DFT results

Compound & Symmetry & System & Theory & Remark & Result & experiment \\
\hline
cubic Ba$_{2}$YNbO$_{6}$ & #225 & +1.5% biaxial strain in the (110) plane & SevenNet-0 (machine-learned potential) & - & cell volume per atom 16 Å³ per atom & unstrained Ba2YNbO6 (Fm-3m): volume 14.99 Å³/atom (diffraction) \\
ε-Ti2N & P42/mnm & - & SCAN & - & average DOS within approximately ±0.2 eV of the Fermi level 0.462 states/eV per atom & - \\
cubic Mg$_{3}$Sb$_{2}$P$_{4}$ & #215 & +1.2% biaxial strain in the (001) plane & r²SCAN & - & lowest zone-center optical phonon frequency (negative if imaginary) 75.05 cm⁻¹ & - \\
cubic GaGe & #216 & on the lattice of SnGe & LDA & - & bulk modulus B$_{0}$ 20 GPa & - \\
anatase-type SnO2 & I41/amd & on the lattice of ZrO2 & GW (G₀W₀@PBE) & - & theoretical minimum direct band gap 2.940 eV & unstrained SnO2 (rutile, P42/mnm): band gap 3.7 eV (0 K) \\
Ag3Sb & Pm-3m & - & r²SCAN+rVV10 & - & average DOS within approximately ±0.2 eV of the Fermi level 0.285 states/eV per atom & - \\
monoclinic ScInN$_{2}$ & #12 & +3% biaxial strain in the (001) plane & r²SCAN & - & lattice constant a 17.32 Å; b 3.344 Å; cell parameter along the c axis 5.545 Å; density 6.218 g/cm³; average nearest-neighbour interatomic distance 2.249 Å; minimum first-shell distance around In 2.248 Å & - \\
tetragonal TaP & #109 & +2.25% shear strain between [100] and [001] & PET-OMAD-S (machine-learned potential) & without LO-TO splitting & highest optical phonon frequency at Γ 397 cm⁻¹ & unstrained TaP (I41md): highest zone-centre phonon 411 cm⁻¹ (single crystal, Raman at room temperature) \\
MgSnO2 & P4mm & at 4 GPa & LDA & - & harmonic average of the effective mass of holes over crystal directions 0.623 m_0 & - \\
wurtzite MgO & #186 & +2% biaxial strain in the (10-10) plane & rigid-ion Morse (force field) & - & cell volume per atom 12 Å³ per atom & unstrained MgO (Fm-3m): volume 9.34 Å³/atom (diffraction) \\
trigonal Sn$_{2}$Si$_{4}$C$_{5}$Ge & #156 & -1.5% biaxial strain in the (0001) plane & GGA-PBE & - & cell volume per atom 14 Å³ per atom & - \\
Cr2WHfN4 & P3m1 & - & GGA-PBE & doubtful & average DOS within approximately ±0.4 eV of the Fermi level 0.531 states/eV per atom & - \\
B3Al5N8 & Pm & - & SevenNet-0 (machine-learned potential) & - & cell volume per atom 9 Å³ per atom & - \\
monoclinic HfVSe$_{4}$ & #7 & +1.5% biaxial strain in the (001) plane, other dimensions held & GGA-PBEsol & - & net magnetic moment μ 0.2 μB/atom & - \\
SbNbP2Cl2 & P-6m2 & at 0.5 GPa & PBE+D3(BJ) & - & lattice constant a 3.689 Å; cell parameter along the c axis 11.87 Å; density 4.126 g/cm³; average nearest-neighbour interatomic distance 2.651 Å; minimum first-shell distance around Cl 2.905 Å; longest Cl–X distance (X = first-shell neighbor) 2.905 Å & - \\
LaTaO4 & P2/c & -1% uniaxial strain along [001] & WC & - & harmonic average of the effective mass of holes over crystal directions 1.814 m_0; E$_{strain}$ 0.791 meV/atom; uniaxial stress σ (positive in tension) -1.836 GPa & - \\